ceria (CeO2), biaxially strained by +2.25% in the (001) plane, cell otherwise fixed by r2SCAN → calculated bandgap 1.97 eV; vs experiment: unstrained CeO2 (fluorite, Fm-3m): band gap = 3.23 eV (diffuse reflectance)
rock-salt CaS, at 4 GPa by GW (G₀W₀@LDA) → calculated bandgap 3.93 eV; vs experiment: CaS (Fm-3m) at ambient pressure: band gap = 4.4 eV
tetragonal AlBP2 (P-4m2, #115) by GW (G₀W₀@PBE) → calculated bandgap 1.31 eV
ZB InP by HSE06 → calculated bandgap 1.51 eV; vs experiment: band gap = 1.35 eV (sphalerite, at Γ)